| compound | space group | system | method | remark | result | measured |
|---|---|---|---|---|---|---|
| VTaO5 | P2/m, no. 10 | - | DFT (PBE) | - | volume 15.8 Å³ per atom | VTaO5 (Pnma): volume = 16.19 Å³/atom (diffraction) |
| ordered IrSi0.25Ge0.75 | R3, no. 146 | - | r2SCAN meta-GGA | - | density of states within about 0.4 eV of the Fermi level 0.171 states/eV per atom | - |
| NiPS3 | - | 2D sheet | DFT (PBE) | not the ground state | ionization potential 5.27 eV | - |
| Al2B3P5 | Cm | (010) surface, 3.4 Å film | DFT-LDA | - | electron affinity 4.36 eV | - |
| W3Te2S4 | - | 2D sheet | DFT (PBEsol) | - | formation energy -0.63 eV per atom | - |
| ScNi2Si2 | I4/mmm | (100) surface, 5.7 Å film | r2SCAN meta-GGA | - | work function 4.46 eV | - |
| Si5CGe4 | Imm2, no. 44 | (100)-oriented surface, d_slab = 3.7 Å | DFT (PBE) | - | calculated smallest direct gap 1.032 eV | - |
| wurtzite MgSe | P63mc | (10-10) surface, 14.6 Å film | PBEsol+D3 | - | ionization potential 6.24 eV | - |